First-principles data

Formula & Symmetry & System & Theory & Remark & Result & experiment \\
\hline
TaCo₆Cu & #123 & +2% uniaxial strain along [001] & r2SCAN meta-GGA & - & density of states within about 0.2 eV of the Fermi energy 0.674 states/eV per atom; spin polarization near EF -83.06 %; largest local spin magnetic moment μ_spin 1.793 μB & - \\
Ni₈AuInSn₂ & #156 & at 4 GPa & HSE06 hybrid DFT & - & calculated VBM–CBM gap 0.00 eV & - \\
SrPdFeSb₂ & #22 & - & PET-OMat-S (machine-learned potential) & - & Debye temperature from elastic constants 213.1 K & - \\
Sr₂MgTe₃ & #164 & - & WC & - & elastic stiffness c13 30.24 GPa; elastic stiffness c33 67.86 GPa; elastic stiffness c44 30.74 GPa; Voigt-Reuss-Hill Poisson ratio ν_VRH 0.266; polycrystalline P-wave velocity 3.832 km/s; transverse elastic wave velocity in the polycrystal 2.163 km/s & - \\
Fe₂Pd₁₂ZnHg & #139 & spins alternating (101) planes & r2SCAN meta-GGA & - & density of states within about 0.4 eV of the Fermi energy 0.877 states/eV per atom; largest local spin magnetic moment μ_spin 3.532 μB & - \\
tetragonal cesium superoxide & #139 & -1.2% biaxial strain in the (001) plane & PET-OMat-S (machine-learned potential) & without LO-TO splitting & maximum zone-center phonon frequency (no LO-TO splitting) 1159 cm^-1 & unstrained CsO2 (I4/mmm): highest zone-centre phonon = 1134 cm⁻¹ (powder, 295 K, Raman) \\
KBe₂BO₃F₂ & #167 & - & r2SCAN meta-GGA & - & average volume per atom 11.6 Å³/atom & volume = 11.77 Å³/atom (298 K, diffraction) \\
ferrous sulfide (FeS) & #194 & - & DFT-LDA & - & calculated VBM–CBM gap 0.00 eV & FeS (hexagonal troilite, P-62c): band gap = 0.04 eV \\
Ba₂Mn₂Rh₂As₃P & #5 & at 4.5 GPa & DFT-LDA & - & density of states within about 0.2 eV of the Fermi energy 0.548 states/eV per atom & - \\
TaFe & #221 & spins tetrahedral & DFT (PBEsol) & - & density of states within about 0.4 eV of the Fermi energy 1.037 states/eV per atom; largest local spin magnetic moment μ_spin 0.986 μB & - \\
In₂PSb & #115 & at 4.5 GPa & DFT-LDA & - & density of states within about 0.2 eV of the Fermi energy 0.371 states/eV per atom; mean Fermi speed 10.20 10⁵ m/s & - \\
NaLuRhSb & #111 & - & PET-MAD-S 1.6 (machine-learned potential) & - & average volume per atom 20.5 Å³/atom & - \\